{"compound": "Mn3V2O8", "space_group": "Cmce", "method": "PBE+U", "unit-cell edge length a [Å]": 6.331, "b [Å]": 11.90, "lattice parameter c [Å]": 8.625, "experiment": "a = 6.26, b = 11.725, c = 8.494 Å (diffraction, on the paper's own axes)"}